Calculated properties

2H-AgNiO2 [P6_3/mmc] was studied in DFT (LDA), where its DOS at the Fermi level equals 0.748 states/eV per atom, its near-EF spin polarization equals 38.70 % and its maximum local spin moment equals 0.302 μ_B. Experimentally, AgNiO2 (2H delafossite, charge-ordered tripled cell, P6322) has an ordered moment of 1.552 μB (for Ni, 4 K, neutron powder diffraction). LiAlTe2 [I-42d] (on the lattice of LiGaTe2) was studied in HSE06@PBE, where its calculated bandgap energy equals 3.05 eV. Ni8As6BiSb [Fmm2] (+3% uniaxial strain along [001], other dimensions held) was studied in SevenNet-l3i5 (machine-learned potential), where its elastic strain energy equals 5.669 meV atom⁻¹ and its uniaxial normal stress (compression negative) equals 3.699 GPa. Within DFT-PBEsol, CuS [P4_2/mmc] (+0.8% uniaxial strain along [100]) is found to have a density of states within about 0.2 eV of the Fermi energy of 0.380 states/eV per atom, an average electron speed at the Fermi level of 6.401 10⁵ m/s and an elastic strain energy of 0.016 meV atom⁻¹. Y4Sc3InN8 [P2/m] was studied in DFT-PBEsol, where its min. N–1NN distance equals 2.268 angstrom and its longest N–neighbour distance in the first coordination sphere equals 2.422 angstrom. Bi5Sb3Se12 [Pm] (+3.6% shear strain between [100] and [010]) was studied in HSE06@PBE, where its calculated bandgap energy equals 1.40 eV. A nanosheet of Mn2AsPS6 (+6% biaxial strain in its plane) was studied in SCAN (remark: doubtful), where its EA equals 5.99 eV. Within DFT-PBEsol, Ga3AlP4 [Amm2] (+0.75% biaxial strain in the (001) plane) is found to have a calculated direct band gap of 1.413 eV.